Simulation summary

We ran PET-MAD-S 1.6 (machine-learned potential) on SnC<sub>7</sub> (tin carbide) in R3, #146 and found that its ΔH<sub>f</sub> is 1.47 eV atom⁻¹.

When Ba3HfZr2O9 in P4/mmm is calculated with r²SCAN, the ΔH<sub>f</sub> is -3.62 eV atom⁻¹.

We ran r²SCAN on BaSrZrTiO6 in Pmmm and found that its ΔH<sub>f</sub> is -3.53 eV atom⁻¹.

We ran MACE-MPA-0 (machine-learned potential) on a sheet of HfS2 (+3% uniaxial strain in its plane, at right angles to a shortest lattice vector, other dimensions held) (remark: without LO-TO splitting) and found that its highest-frequency Γ mode without LO–TO splitting is 315 cm-1.

We ran PBE on WMoIr3Al7 in P312 and found that its atomic volume is 14.9 Å³/atom.

When Al3NPAs in P3m1 (+0.75% uniaxial strain along [0001]) is calculated with MACE-MPA-0 (machine-learned potential), the atomic volume is 17.8 Å³/atom.

When GeSi3O8 in C2/m (+2% biaxial strain in the (100) plane) is calculated with rigid-ion Morse (force field), the elastic strain energy is 12.35 meV atom⁻¹ and the average of the two in-plane principal stresses (tension taken as positive) is 11.22 GPa.

We ran r²SCAN on Ti<sub>2</sub>CrN<sub>3</sub> (titanium chromium nitride) in C2/m, #12 and found that its density of states N(E) averaged over approximately E<sub>F</sub> ± 0.4 eV is 0.416 states/eV per atom, its spin polarization near the Fermi level is -5.00 % and its maximum local spin moment is 2.374 μB.

We ran r²SCAN on HfTi<sub>3</sub>O<sub>8</sub> (hafnium titanium oxide) in Cmmm, #65 (+3% biaxial strain in the (100) plane, other dimensions held) and found that its reciprocal of the direction-averaged inverse hole effective mass is 2.282 mₑ, its elastic strain energy is 35.33 meV atom⁻¹ and its average of the two in-plane principal stresses (tension taken as positive) is 16.39 GPa.

When HgZnTe<sub>2</sub> (mercury zinc telluride) in R3m, #160 (+2% biaxial strain in the (0001) plane) is calculated with rev-vdW-DF2, the elastic strain energy is 5.938 meV atom⁻¹ and the average of the two in-plane principal stresses (tension taken as positive) is 1.376 GPa.

We ran PET-OMat-S (machine-learned potential) on Pd3NiGe2Si2 in Pm (remark: without LO-TO splitting) and found that its highest-frequency Γ mode without LO–TO splitting is 369 cm-1.

When InGaSb<sub>2</sub> (indium gallium antimonide) in P3m1, #156 is calculated with PBE+D3(BJ) (remark: doubtful), the second-order elastic constant C<sub>44</sub> is 18.58 GPa, the Poisson's ratio (Voigt–Reuss–Hill average) is 0.288, the empirically estimated Vickers hardness is 3.277 GPa, the longitudinal sound speed in the polycrystalline material is 3.639 km/s, the transverse elastic wave velocity in the polycrystal is 1.985 km/s and the elastic Debye temperature θ<sub>D</sub> is 207.1 K.

When TaNbAsP in Imm2, #44 is calculated with PET-OMat-S (machine-learned potential), the isotropic shear modulus μ (Hill approximation) is 99.00 GPa and the isotropic Young's modulus in the Voigt–Reuss–Hill (VRH) scheme is 251.3 GPa.

When tetragonal lead(II) titanate is calculated with SCAN (remark: doubtful: it relaxed to a cell whose proportions differ from the given one's by over 8%; without LO-TO splitting), the highest-frequency Γ mode without LO–TO splitting is 687 cm-1. Measurements on it find a highest zone-centre phonon of 626.8 cm⁻¹ (tetragonal perovskite, ceramic, 300 K, unpolarised Raman).

We ran HSE06@PBE on spinel magnesium gallium oxide and found that its calculated smallest valence-to-conduction band gap at the same k-point is 5.004 eV.

We ran PBEsol on Cd<sub>2</sub>Mg<sub>2</sub>S<sub>3</sub>Te in P3m1, #156 and found that its calculated band gap is 0.24 eV.